First-principles data

Crystal  Symmetry  System  Method  Estimated Stokes shift for trivalent cerium [eV]  Estimated bandwidth of each component of the Ce³⁺ emission doublet at room temperature [meV]
Gd10Lu3Sc3O24  R3  -  an estimate of Ce³⁺'s light (r2SCAN+U ΔSCF and a learned potential's force constants)  0.54  316
calcio-olivine (Ca2SiO4)  -  site: Ca1  an estimate of Ce³⁺'s light (r2SCAN+U ΔSCF and a learned potential's force constants)  0.47  284
KGdI4  P-1  -  an estimate of Ce³⁺'s light (PBEsol ΔSCF and a learned potential's force constants)  0.14  144
Ca3Al2Hf2SiO12  I41/acd  -  an estimate of Ce³⁺'s light (r2SCAN+U ΔSCF and a learned potential's force constants)  0.27  220
Ca3SiO5  P4/ncc  -  an estimate of Ce³⁺'s light (r2SCAN+U ΔSCF and a learned potential's force constants)  0.35  246
Cs2NaGdHF5  P3m1  -  an estimate of Ce³⁺'s light (r2SCAN+U ΔSCF and a learned potential's force constants)  0.38  309
LaMgBePN4  P1  site: La2  an estimate of Ce³⁺'s light (PBEsol ΔSCF and a learned potential's force constants)  0.31  241
Ba3Y2F12  P4/mbm  -  an estimate of Ce³⁺'s light (PBEsol ΔSCF and a learned potential's force constants)  0.23  190
Li8Ca5MgSi4N12  P2/m  -  an estimate of Ce³⁺'s light (r2SCAN+U ΔSCF and a learned potential's force constants)  0.31  237
CaY4Mg3Al4Hf4O24  I-4  -  an estimate of Ce³⁺'s light (r2SCAN+U ΔSCF and a learned potential's force constants)  0.22  194
vaterite-type YBO3  C2/c  -  an estimate of Ce³⁺'s light (r2SCAN+U ΔSCF and a learned potential's force constants)  0.20  193
La12OCl34  Pm  -  an estimate of Ce³⁺'s light (r2SCAN+U ΔSCF and a learned potential's force constants)  0.10  127